DFT results

Q: What does HSE give for ordered Hf3Zr0.5Ti0.5O (#123)?
A: The atomic volume is 18 A^3/atom.

Task: estimate the SevenNet-0 (machine-learned potential) result for PbZn5Te6 (#156).
Answer: atomic volume 32 A^3/atom

Q: What does vdW-DF give for Pd4Au5 (C2/m)?
A: The atomic volume is 18 A^3/atom.

Task: estimate the r2SCAN+D3(BJ) result for Ge2H6O2S (#63) (-2.25% uniaxial strain along [010]).
Answer: atomic volume 14 A^3/atom

Q: What does HSE give for Y4SnSbS2 (#10)?
A: The atomic volume is 25 A^3/atom.

Q: What does GGA-PBEsol give for beta-WB (Cmcm)?
A: The atomic volume is 10 A^3/atom.
Experiment gives WB (I41/amd) a volume of 10.27 Å³/atom (diffraction).

Task: estimate the PBEsol+D3(BJ)+SOC result for Na5NpO6 (C2/m) (+2.25% biaxial strain in the (100) plane).
Answer: atomic volume 13 A^3/atom
Measurements on unstrained Na5NpO6 (C2/m) find a volume of 13.07 Å³/atom (298 K, diffraction).

Task: estimate the PET-OMat-S (machine-learned potential) result for ordered Na2CuP0.5Sb0.5 (#38).
Answer: atomic volume 22 A^3/atom

Task: estimate the r2SCAN+rVV10 result for Pb3Sb2O8 (#12).
Answer: atomic volume 16 A^3/atom

Q: What does GGA-PBEsol give for RuPt2Ni2Ga5 (#99) (at 2 GPa)?
A: The atomic volume is 13 A^3/atom.

Q: What does r²SCAN give for V2WMo2 (#166)?
A: The atomic volume is 15 A^3/atom.

Q: What does MACE-MPA-0+D3(BJ) (machine-learned potential) give for C4O2S4 (P21/c)?
A: The atomic volume is 17 A^3/atom.
In the lab, it shows a volume of 17.27 Å³/atom (293 K, diffraction).

Task: estimate the GGA-PBEsol result for Cd2MgSSe2 (#164).
Answer: atomic volume 21 A^3/atom

Q: What does r²SCAN give for FeCoSi (#62) (at 5 GPa) (remark: doubtful)?
A: The atomic volume is 11 A^3/atom.

Task: estimate the r²SCAN result for PdAu3Sn6 (#156).
Answer: atomic volume 24 A^3/atom

Q: What does PET-OMAD-S (machine-learned potential) give for Na2AgBiS4 (#3)?
A: The atomic volume is 22 A^3/atom.

Q: What does MACE-MPA-0 (machine-learned potential) give for ScCuSO (R3m)?
A: The atomic volume is 17 A^3/atom.

Task: estimate the GGA-PBEsol result for MoTi4N5 (#139).
Answer: atomic volume 9 A^3/atom

Task: estimate the r²SCAN result for Cu6SnO8 (#225) (at 1.5 GPa).
Answer: atomic volume 13 A^3/atom

Task: estimate the GGA-PBEsol result for Ga4TiO8 (#12) (at 6 GPa).
Answer: atomic volume 11 A^3/atom

Task: estimate the OFR2 result for Ru2BiO6 (#162) (+3% biaxial strain in the (0001) plane).
Answer: atomic volume 13 A^3/atom

Q: What does EAM (force field) give for CoPdPt (#44)?
A: The atomic volume is 14 A^3/atom.

Q: What does PET-MAD-S 1.6 (machine-learned potential) give for Ta3W2Mo (Cmmm) (+0.5% biaxial strain in the (100) plane)?
A: The atomic volume is 17 A^3/atom.

Task: estimate the MACE-MPA-0 (machine-learned potential) result for BaSc2S4O12 (#2).
Answer: atomic volume 16 A^3/atom

Q: What does GGA-PBEsol give for Hf5Mo4Fe (P4/mmm)?
A: The atomic volume is 17 A^3/atom.

Task: estimate the PET-OMat-S (machine-learned potential) result for VPt4Si5 (#156) (+1.6% biaxial strain in the (0001) plane).
Answer: atomic volume 17 A^3/atom

Task: estimate the rVV10 result for NpOI (#129).
Answer: atomic volume 25 A^3/atom
Measurements on it find a volume of 25.14 Å³/atom (diffraction).

Task: estimate the rigid-ion Morse (force field) result for scheelite ZrGeO4 (-1.5% biaxial strain in the (001) plane).
Answer: atomic volume 10 A^3/atom
In the lab, unstrained ZrGeO4 (I41/a) shows a volume of 10.41 Å³/atom (diffraction).

Task: estimate the GGA-PBEsol result for ZrTiV3Ni (#160).
Answer: atomic volume 15 A^3/atom

Q: What does GFN1-xTB (tight binding) give for ZrSnPt3Se10 (#156) (-0.8% biaxial strain in the (0001) plane) (remark: doubtful: it relaxed to a cell whose proportions differ from the given one's by over 8%)?
A: The atomic volume is 20 A^3/atom.

Q: What does PET-OMat-S (machine-learned potential) give for SrNiS2O (#63) (remark: doubtful: it relaxed to a cell whose proportions differ from the given one's by over 8%)?
A: The atomic volume is 19 A^3/atom.

Task: estimate the SevenNet-0 (machine-learned potential) result for BaCo6As2 (#123) (+1.6% biaxial strain in the (001) plane).
Answer: atomic volume 16 A^3/atom